Simulation summary

formula	space group	case	experiment	theory	result
Nb2O5	C2/m	+2% uniaxial strain along [001]	unstrained Nb2O5 (C2/m): volume 14.64 Å³/atom (diffraction)	PET-MAD-S 1.6 (machine-learned potential)	volume 17.6 Å³/atom
orthorhombic BaPdP2	Cmcm, orthorhombic	-	-	PBEsol+DMFT	largest lasting moment of a d shell in the paramagnet 0.011 μB; largest instantaneous moment of a d shell 0.777 μB; mass enhancement of the quasiparticles 1.013